1. delafossite NiAgO$_{2}$ [#166], -1.6% [11$\bar{2}$0] uniaxial strain: PBE lattice constant a 2.975 Å, lattice constant c 18.53 Å, density 7.065 g/cm³, mean distance to the nearest neighbour 1.986 Å, shortest distance from Ni to its first shell of neighbours 1.943 Å, longest distance from Ni to its first shell of neighbours 2.004 Å [expt.: unstrained NiAgO2 (R-3m): a = 2.939, c = 18.37 Å (diffraction)]
2. monoclinic PdPtGeSi [#11], biaxially strained by -1% in the (100) plane: optB88-vdW volume 16.3 Å³/atom
3. orthorhombic CoCs$_{2}$SiO$_{4}$ [#36], ferromagnetic (001) sheets with alternating magnetization: PBEsol computed smallest direct gap 0.753 eV
4. monoclinic Ti$_{2}$ZrHfSi$_{4}$ [#6], biaxially strained by +2.4% in the (001) plane: PBEsol density of states within about 0.2 eV of the Fermi level 0.293 states/eV per atom, energy relative to the unstrained cell 15.42 meV/atom, mean in-plane stress, positive in tension 6.384 GPa